{"compound": "Li2PdO2", "space_group": "Immm", "system": "-1.5% uniaxial strain along [010]", "method": "PBEsol", "cell volume per atom [Å³ per atom]": 10, "measured": "unstrained Li2PdO2 (Immm): volume 10.41 Å³/atom (diffraction)"}
{"compound": "trigonal ordered Mg₀.₅Zn₀.₅O", "space_group": "P3m1, #156", "method": "PBE", "cell volume per atom [Å³ per atom]": 12}
{"compound": "monoclinic GeC₃O₈", "space_group": "C2, #5", "system": "+3% [100] uniaxial strain", "method": "r2SCAN", "cell volume per atom [Å³ per atom]": 9}
{"compound": "rhombohedral ordered Hf₀.₆Zr₀.₄O₂", "space_group": "R3̄m, #166", "system": "+1.5% (101̄0) biaxial strain", "method": "PET-OMat-S (machine-learned potential)", "cell volume per atom [Å³ per atom]": 11}
{"compound": "Y2NP", "space_group": "R-3m", "method": "PBEsol", "cell volume per atom [Å³ per atom]": 18}
{"compound": "orthorhombic ordered Sn₀.₄Si₀.₁Ge₀.₅", "space_group": "Imm2, #44", "system": "+3% (001) biaxial strain", "method": "LDA", "cell volume per atom [Å³ per atom]": 27}
{"compound": "hexagonal Pt₃Pd₃GeSi₂", "space_group": "P6̄2m, #189", "system": "+1.2% (0001) biaxial strain", "method": "PBE", "cell volume per atom [Å³ per atom]": 15}
{"compound": "rhombohedral Hg₂AsI", "space_group": "R3m, #160", "method": "PET-MAD-S 1.6 (machine-learned potential)", "cell volume per atom [Å³ per atom]": 34}
{"compound": "orthorhombic Fe₂PtPdNi₄", "space_group": "Pmmm, #47", "system": "+1% (001) biaxial strain", "method": "PBEsol", "cell volume per atom [Å³ per atom]": 12}
{"compound": "CdMn2ZnTe4", "space_group": "Cm", "system": "-2% biaxial strain in the (001) plane", "method": "MACE-MPA-0 (machine-learned potential)", "cell volume per atom [Å³ per atom]": 33}
{"compound": "NiAs-type TiAs", "space_group": "P63/mmc", "system": "started as NiAs type", "method": "LDA", "cell volume per atom [Å³ per atom]": 17}
{"compound": "trigonal ordered WS₁.₂₅Se₀.₇₅", "space_group": "P3m1, #156", "system": "-0.5% (0001) biaxial strain", "method": "GFN1-xTB (tight binding)", "cell volume per atom [Å³ per atom]": 17}
{"compound": "WTa5N6", "space_group": "C2/m", "method": "PBE", "cell volume per atom [Å³ per atom]": 11}
{"compound": "zinc-blende ZnSe", "space_group": "F-43m", "system": "-1.5% biaxial strain in the (001) plane", "method": "LDA", "cell volume per atom [Å³ per atom]": 22, "measured": "unstrained ZnSe (F-43m): volume 22.76 Å³/atom (diffraction)"}
{"compound": "Ge5SiN8", "space_group": "Pm", "method": "MACE-MPA-0 (machine-learned potential)", "cell volume per atom [Å³ per atom]": 12}
{"compound": "tetragonal Mg₂CdPI₂Cl", "space_group": "P4/mmm, #123", "system": "-1% [001] uniaxial strain", "method": "PET-OMAD-S (machine-learned potential)", "cell volume per atom [Å³ per atom]": 26}
{"compound": "orthorhombic NbMo", "space_group": "Cmmm, #65", "method": "PBE", "cell volume per atom [Å³ per atom]": 17}
{"compound": "alpha-lead orthovanadate", "method": "PET-OMAD-S (machine-learned potential)", "cell volume per atom [Å³ per atom]": 15, "measured": "Pb3V2O8 (R-3m): volume 16.27 Å³/atom (diffraction)"}
{"compound": "α-cristobalite-like carbon dioxide", "method": "LDA", "cell volume per atom [Å³ per atom]": 7, "measured": "CO2 (Pa-3): volume 14.82 Å³/atom (150 K, diffraction)"}
{"compound": "GaAl6PAs6", "space_group": "Imm2", "method": "PBE", "cell volume per atom [Å³ per atom]": 23}
{"compound": "YPt2Ga2", "space_group": "I4/mmm", "system": "-3% biaxial strain in the (110) plane", "method": "PET-OMAD-S (machine-learned potential)", "cell volume per atom [Å³ per atom]": 18}
{"compound": "tetragonal ordered Mg₀.₇₅Zn₀.₂₅O", "space_group": "P4/mmm, #123", "system": "at 5 gigapascals", "method": "PBEsol", "cell volume per atom [Å³ per atom]": 9}
{"compound": "tetragonal RuCo₂NiSi₈", "space_group": "P4/mmm, #123", "system": "at 4 gigapascals", "method": "PBEsol", "cell volume per atom [Å³ per atom]": 13}
{"compound": "rhombohedral LiNbS₃", "space_group": "R3̄c, #167", "system": "at 16 gigapascals", "method": "PET-OMAD-S (machine-learned potential)", "cell volume per atom [Å³ per atom]": 16}
{"compound": "MoO3", "space_group": "Pm-3m", "method": "PET-OMAD-S (machine-learned potential)", "cell volume per atom [Å³ per atom]": 14, "measured": "MoO3 (Pnma): volume 12.68 Å³/atom (293 K, diffraction)"}
{"compound": "rhombohedral LaSb₅O₁₂", "space_group": "R3̄m, #166", "method": "MACE-MPA-0 (machine-learned potential)", "cell volume per atom [Å³ per atom]": 15, "measured": "volume 13.96 Å³/atom (293 K, diffraction)"}
{"compound": "tetragonal Ca₂ZrSnO₆", "space_group": "P4/mmm, #123", "system": "at 2.5 gigapascals", "method": "rigid-ion Morse (force field)", "cell volume per atom [Å³ per atom]": 13}
{"compound": "monoclinic Hf₂Ti₂CN₃", "space_group": "Cm, #8", "system": "-0.8% (001) biaxial strain", "method": "r2SCAN", "cell volume per atom [Å³ per atom]": 11}
{"compound": "hexagonal Hf₅Ge₃", "space_group": "P6₃/mcm, #193", "method": "PBEsol", "cell volume per atom [Å³ per atom]": 19}
{"compound": "NbMn₂ Laves phase", "system": "spin polarisation off", "method": "PBE", "cell volume per atom [Å³ per atom]": 13}
{"compound": "orthorhombic GeSi₅", "space_group": "Imm2, #44", "system": "+1% [001] uniaxial strain", "method": "CHGNet 0.3.0 (machine-learned potential)", "cell volume per atom [Å³ per atom]": 21}
{"compound": "rhombohedral Zr₂Co₂BiSb", "space_group": "R3m, #160", "method": "PBE", "cell volume per atom [Å³ per atom]": 19}